Simulation summary

Crystal, Symmetry, Functional, Remark, E_f [eV atom⁻¹], measured
LiNbO3-type ZnSnO3, R3c, DFT (PBE), -, -1.39, -
rhombohedral Co₃Pb₂, No. 166, PET-OMat-S (machine-learned potential), -, 0.35, -
hexagonal ScCl₃, No. 176, rev-vdW-DF2, doubtful: it includes the strain energy of another functional's geometry, -2.29, "ScCl3 (R-3): formation enthalpy = -221 kcal/mol, or -2.396 eV/atom (298 K, critical evaluation of experiments)"
hexagonal BAlN₂, No. 187, SevenNet-l3i5+D3(BJ) (machine-learned potential), -, -0.51, -
monoclinic HfSnP₂I₂, No. 6, MACE-MPA-0 (machine-learned potential), doubtful: it includes the strain energy of another functional's geometry, -0.39, -
tetragonal TiCo₂Ga, No. 123, MACE-MPA-0 (machine-learned potential), -, -0.43, "TiCo2Ga (Fm-3m): formation enthalpy = -0.562 eV per atom (give or take 0.027, at 298 K, by direct synthesis calorimetry)"
Mg2Cd3Hg3Se8, P222, r2SCAN meta-GGA, -, -0.73, -
monoclinic K₂Pb₂Se₅, No. 15, DFT (PBE), doubtful: it includes the strain energy of another functional's geometry, -0.59, -